DFT results

FeNi2 (space group Cmmm) by LAK -> magnetic moment per atom 1.51 μB per atom; vs experiment: FeNi2 (alloy, Fm-3m): saturation moment per atom 1.444 μB (2 K, SQUID)
ordered Cs0.5K0.5Cl (space group R-3m), pressure: 4 GPa by HSE06@PBE -> calculated minimum direct band gap 6.761 eV
SnSeTe, nanosheet by DFT-PBE (remark: doubtful) -> workfunction 5.28 eV
Ag2ZnGeS4 (space group I-4), -1.5% biaxial strain in the (001) plane by HSE06@PBE -> calculated energy gap 2.10 eV; vs experiment: unstrained Ag2ZnGeS4 (phase not stated): band gap 2.5 eV (powder)
ScMnCo (space group Amm2), (100) in-plane biaxial strain of -2% by DFT-PBE -> magnetic moment per atom 0.26 μB per atom
Mg4NSbBr2 (space group I-4m2) by SevenNet-0 (machine-learned potential) -> V/N 22.2 Å^3/atom
RuGe (space group Pm-3m) by PET-OMat-S (machine-learned potential) -> bulk modulus B 200 GPa
In4Sn (space group C2/m), (001) in-plane biaxial strain of +0.75% by DFT-PBE -> average DOS within approximately ±0.2 eV of the Fermi level 0.466 states/eV per atom, mean in-plane stress σ_∥ (positive = tensile) 0.544 GPa
AgTaO3 (space group R-3c) by r²SCAN+rVV10 -> reciprocal of the direction-averaged inverse hole effective mass 1.792 m_e
Cd6SeSTe4 (space group P3), uniaxial [1-100] strain of +2.4%, laterally clamped by PBE0@PBE -> calculated energy gap 1.73 eV
SiC (space group P-6m2) by DFT-PBE -> heat of formation 1.03 eV per atom; vs experiment: SiC (phase not stated): formation enthalpy -65.3 kJ/mol (298 K)
CdMnSe2 (space group I-42d) by DFT-PBE -> calculated energy gap 1.19 eV
Cu2TaN2Br (space group P-6m2) by DFT-PBEsol -> average DOS within approximately ±0.2 eV of the Fermi level 0.726 states/eV per atom
In2GaP2Sb (space group I4mm) by DFT-PBEsol (remark: doubtful) -> average DOS within approximately ±0.2 eV of the Fermi level 0.545 states/eV per atom
ordered Hf0.5Ti0.5VO4 (space group C222) by MACE-MPA-0 (machine-learned potential) -> min. optical phonon freq. at Γ (imag. as negative) -312.2 1/cm
Zn2SeTe (space group P3m1) by DFT-r2SCAN -> conduction-band effective mass 0.13 m_e
TaWMoP3 (space group P3m1) by revPBE (remark: doubtful: it includes the strain energy of another functional's geometry) -> heat of formation -0.62 eV per atom
hexagonal InGaO3 (space group P63/mmc), +3% uniaxial strain along [0001] by DFT-PBEsol -> min. optical phonon freq. at Γ (imag. as negative) 79.87 1/cm, mean electronic dielectric constant ε_∞ 4.609, directionally averaged long-wavelength refractive index 2.147
ThCo2H2 (space group P6/mmm) by DFT-r2SCAN -> min. optical phonon freq. at Γ (imag. as negative) 127.2 1/cm
Fe3PtNi (space group P4mm) by DFT-PBEsol -> unit-cell edge length a 2.655 Å, unit cell dimension c 17.03 Å, density 11.66 g cm⁻³, average nearest-neighbour interatomic distance 2.495 Å, d_min(Pt–first shell) 2.639 Å, d_max from Pt to its first coordination shell 2.662 Å
Mn3AlC (space group Pm-3m), pressure: 5 GPa by DFT-PBEsol -> magnetic moment per atom 0.75 μB per atom; vs experiment: Mn3AlC (Pm-3m): net moment 0.72 μB/atom (extrapolated to 0 K, from the saturation magnetisation, on an induction-melted alloy)
rock-salt YAs (space group Fm-3m) by PBE+SOC -> V/N 24.7 Å^3/atom; vs experiment: volume 24.21 Å³/atom (diffraction)
Li4ScMn3O8 (space group C2/m) by PBE+U -> magnetic moment per atom 0.25 μB per atom
WBC (space group P-6m2) by DFT (LDA) -> heat of formation 0.58 eV per atom
KInP2S7 (space group C2), (010) in-plane biaxial strain of +3% by MACE-MPA-0 (machine-learned potential) -> V/N 27.5 Å^3/atom; vs experiment: unstrained KInP2S7 (C2): volume 24.74 Å³/atom (diffraction)
MnFeCoNi (space group P4mm) by PET-OMat-S (machine-learned potential) -> isotropic shear modulus μ (Hill approximation) 98.86 GPa, VRH Young's modulus 209.9 GPa, C11 246.4 GPa, C12 -69.67 GPa, C13 44.90 GPa, C33 195.6 GPa; vs experiment: MnFeCoNi (Fm-3m): shear modulus 77 GPa (polycrystal)
Tm4Pr2Co2Sn (space group Immm) by DFT-PBE -> V/N 25.4 Å^3/atom
GaAl2Sb3 (space group Imm2), +2% strain applied along the [010] axis by MACE-MPA-0 (machine-learned potential) -> total energy per atom referenced to zero strain 2.495 meV per atom, uniaxial stress σ (positive in tension) 1.331 GPa
CrTiCN (space group Cm), +2% biaxial strain in the (001) plane by MACE-MPA-0 (machine-learned potential) -> total energy per atom referenced to zero strain 8.362 meV per atom, mean in-plane stress σ_∥ (positive = tensile) 7.615 GPa
AuIn3 (space group I4/mmm) by RPBE+D3 -> average DOS within approximately ±0.2 eV of the Fermi level 0.412 states/eV per atom, average electron speed at the Fermi level 12.78 10⁵ m/s
molybdomenite (PbSeO3), (001) in-plane biaxial strain of +1.6% by r²SCAN+rVV10 -> total energy per atom referenced to zero strain 2.740 meV per atom, mean in-plane stress σ_∥ (positive = tensile) 1.668 GPa
RbNiCl3 (space group P63/mmc), (0001) in-plane biaxial strain of -0.75% by DFT-PBE -> V/N 25.8 Å^3/atom; vs experiment: unstrained RbNiCl3 (P63/mmc): volume 24.74 Å³/atom (diffraction)